| crystal | symmetry | system | method | remark | result | experimental value |
|---|---|---|---|---|---|---|
| TiAs | P63/mmc, #194 | -1.5% uniaxial strain along [1-100] | DFT (PBE) | - | unit-cell parameter a 3.616 Å; cell parameter along the c axis 12.16 Å; mass density 5.868 g/cc; average distance from each atom to its closest neighbor 2.558 Å; d_min(Ti–first shell) 2.531 Å; longest Ti–X distance (X = first-shell neighbor) 2.649 Å | unstrained TiAs (P63/mmc): a = 3.64, c = 12.06 Å (powder) |
| Cd2HgTe3 | P3m1, #156 | on the lattice of HgZn2Te3 | DFT (PBEsol) | - | theoretical minimum direct band gap 0.311 eV | - |
| InKSe2 | I-42d, #122 | +1% biaxial strain in the (001) plane | PET-OMat-S (machine-learned potential) | - | total energy per atom referenced to zero strain 0.667 meV per atom; direction-averaged in-plane stress σip (positive for tension) 0.334 GPa | - |
| ZrSiTe | P4/nmm, #129 | - | DFT (r2SCAN) | doubtful: it relaxed to a cell whose proportions differ from the given one's by over 8% | cell volume per atom 23.1 Å3/atom | volume 21.58 Å³/atom (diffraction) |
| ZnO | P42/mnm, #136 | - | DFT (PBE) | - | wavenumber of the lowest-lying optical phonon at the Brillouin zone centre (negative if imaginary) 54.39 cm-1 | - |
| trigonal GeSb4Te7 | - | - | rev-vdW-DF2 | - | cell volume per atom 31.6 Å3/atom | - |
| CrIn2O6 | P-31m, #162 | +3% uniaxial strain along [0001] | MACE-MPA-0+D3(BJ) (machine-learned potential) | without LO-TO splitting | ω_max(Γ) 573 cm-1 | - |
| CuAg2LiSe2 | P-6m2, #187 | - | PET-OMAD-S (machine-learned potential) | - | wavenumber of the lowest-lying optical phonon at the Brillouin zone centre (negative if imaginary) -73.93 cm-1 | - |
| LiI | I4/mmm | - | GW (G0W0 from PBE) | - | theoretical bandgap 5.84 eV | LiI (Fm-3m): band gap 5.9 eV |
| Bi2Te3-type In2Te3 | R-3m | - | DFT (LDA) | - | DOS within ~0.2 eV of EF 0.295 states/eV per atom | - |
| PbAsSe | - | atomically thin sheet | PBE+D3(BJ) | - | electron affinity χ 4.80 eV | - |
| NaOH | R3m | - | mBJ | doubtful | harmonic average of the effective mass of holes over crystal directions 2.634 m0 | - |